At the hybrid DFT (HSE06) level, a freestanding sheet of Ge3S2Se4 shows a theoretical smallest direct gap of 0.560 eV.
At the PBE+D3(BJ) level, PtSSe (P-1) shows a volume of 18.8 Å³ per atom.
At the optB86b-vdW level, Sr2NbTiO6 (P4/mmm) (uniaxial [001] strain of +2%, laterally clamped) shows a density of states within about 0.2 eV of the Fermi level of 0.208 states/eV per atom.
According to DFT (LDA), Ti2Sn2S5Te3 (Pm) (-2.4% biaxial strain in the (001) plane) has a density of states within about 0.4 eV of the Fermi level of 0.364 states/eV per atom.
At the DFT-PBE level, ordered Hf0.5Zr0.5N (P4/mmm) shows an elastic Debye temperature of 559.0 K.
At the GLLB-SC level, spinel Mg2GeO4 (ε_biax = +2% in the (110) plane) shows a mean electron mass of 0.39 electron masses.
According to DFT-PBE, LaScF6 (P2/m) (in the unit cell of LaLuF6) has a mean distance to the nearest neighbour of 2.243 Å and a mean distance from the Sc site to its 8 nearest neighbours of 2.275 Å.
At the GFN1-xTB (tight binding) level, Si3C5 (P-43m) (-2.25% biaxial strain in the (001) plane) (remark: without LO-TO splitting) shows a top optical phonon of 861 cm⁻¹.
According to DFT-PBE, Dy2Mn6P5 (I4/mmm) has an energy of formation of -0.79 eV per atom.
According to DFT (r2SCAN), Sn2Si4C5Ge (Cm) (+4.5% [010]/[100] shear strain) has a mean distance to the nearest neighbour of 1.960 Å, a shortest distance from C to its first shell of neighbours of 1.853 Å and a longest distance from C to its first shell of neighbours of 2.010 Å.
At the DFT-PBEsol level, Sn3PbSeS3 (Imma) shows a transverse speed of sound in a polycrystal of 2.268 km/s and an elastic Debye temperature of 257.6 K.
At the DFT (LDA) level, ScInAl2As4 (P3m1) (ε_biax = -1.5% in the (0001) plane) shows a lattice constant a of 4.041 Å, a lattice constant c of 27.57 Å, a density of 4.373 g/cm³, a mean distance to the nearest neighbour of 2.491 Å, a shortest distance from As to its first shell of neighbours of 2.434 Å and a longest distance from As to its first shell of neighbours of 2.633 Å.
At the DFT (r2SCAN) level, ferrite (Fe) shows a density of states within about 0.2 eV of the Fermi level of 0.750 states/eV per atom, a mean Fermi velocity of 4.449 10⁵ m/s, a spin polarisation near the Fermi level of -67.71 %, a shear modulus (Hill average) of 65.03 GPa, a Young's modulus (Hill average) of 172.8 GPa and an elastic constant C11 of 216.0 GPa. As measured, it has a shear modulus of 82 GPa (polycrystal, electrolytic), a Young's modulus of 211 GPa (ferrite (bcc), 293 K, dynamic technique) and a C11 of 237 GPa (α, bcc, single crystal, 298 K).
At the MACE-MPA-0 (machine-learned potential) level, MnCo3 (P-6m2) shows a bulk modulus of 184 GPa.
According to DFT-PBE, zincite (ZnO) (ε_biax = +0.75% in the (0001) plane) has a volume of 12.5 Å³ per atom. Measurements on unstrained ZnO (P63mc) find a volume of 11.90 Å³/atom (293 K, diffraction).
At the PBE0@PBE level, ordered Sb2Se1.5S1.5 (Pmn21) (biaxially strained by -2.4% in the (010) plane, cell otherwise fixed) shows a theoretical smallest direct gap of 1.872 eV. In the lab, Sb2Se1.5S1.5 (alloy, Pnma) shows a band gap of 1.33 eV (nanostructure, optical absorption).
According to HSE06+D3(BJ), CdZn2S3 (P3m1) has a theoretical band gap of 2.55 eV.
According to DFT (LDA), RbFeBr4 (P4/mmm) (remark: doubtful: it includes the strain energy of another functional's geometry) has an energy of formation of -1.09 eV per atom.
At the DFT-PBEsol level, ZrTaSi4 (F222) (+2% uniaxial strain along [001]) shows a theoretical band gap of 0.00 eV.
At the DFT (r2SCAN) level, ordered W0.8Mo0.2N (P-6m2) (ε_[0001] = -0.5%, uniaxial) shows a volume of 10.2 Å³ per atom.
According to DFT-PBE, PdNi3Ge4 (Pm) (remark: doubtful: it includes the strain energy of another functional's geometry) has an energy of formation of -0.28 eV per atom.
According to revPBE, Sn2GeC (P-4m2) (ε_biax = -1% in the (001) plane) (remark: doubtful) has a density of states within about 0.2 eV of the Fermi level of 0.143 states/eV per atom.
According to r2SCAN+rVV10, rutile CoF2 (ε_biax = -0.8% in the (001) plane) has a volume of 11.3 Å³ per atom. Experiment gives unstrained CoF2 (P42/mnm) a volume of 11.68 Å³/atom (293 K, diffraction).
According to PET-MAD-S 1.6 (machine-learned potential), HfWS4 (Pc) has a lowest optical phonon at the zone centre (negative if imaginary) of 68.35 cm⁻¹.
According to rev-vdW-DF2, SbBN2 (P-3m1) (ε_[0001] = +1.5%, uniaxial) has a volume of 14.3 Å³ per atom.
At the hybrid DFT (HSE06) level, YCd4BiO4 (P4/mmm) shows a theoretical band gap of 0.00 eV.
According to DFT-PBE, Fe6CoPt5 (P4/mmm) (remark: doubtful: it includes the strain energy of another functional's geometry) has an energy of formation of -0.19 eV per atom.
At the r2SCAN+D4 level, ordered Cd0.25Zn0.75S (P3m1) (biaxially strained by +1.5% in the (10-10) plane, cell otherwise fixed) shows an energy relative to the unstrained cell of 4.987 meV/atom and a mean in-plane stress, positive in tension of 2.479 GPa.
According to PBE+D3(BJ), WSeS (P-6m2) (-2.4% biaxial strain in the (0001) plane) has a strain normal to the (0001) plane of 0.862 %.
At the DFT (r2SCAN) level, RuCo2PdSi8 (Pmmm) shows a volume of 13.8 Å³ per atom.
According to TPSS, RbGeBr3 (Pm-3m) (on the lattice of RbSnBr3) has a theoretical smallest direct gap of 1.359 eV.
According to DFT-PBEsol, RhCo (P-6m2) (ε_biax = +1% in the (0001) plane) has a volume of 12.5 Å³ per atom.